Ga1 Mg1 N4 Sn1 Y1 [Pm] by DFT-PBEsol (remark: doubtful) → mean electronic relative permittivity 6.739
Br1 Hg1 P1 Sr1 [Pmm2] by PBE+D3(BJ) (remark: doubtful) → mean electronic relative permittivity 7.819, long-wavelength refractive index (mean over directions) 2.796
Se [P3121], +3% biaxial strain in the (0001) plane, other dimensions held by PBE+D3(BJ) (remark: doubtful) → mean electronic relative permittivity 16.76 [observed: unstrained Se (trigonal, P3121): electronic permittivity = 12 (along c, far-infrared reflectivity)]
ordered CdS0.5Se0.5 [P3m1], -3.6% biaxial strain in the (0001) plane, other dimensions held by DFT-PBE (remark: doubtful) → mean electronic relative permittivity 6.901, long-wavelength refractive index (mean over directions) 2.627 [observed: CdS0.5Se0.5 (alloy, P63mc): refractive index = 2.35 (film, transmission)]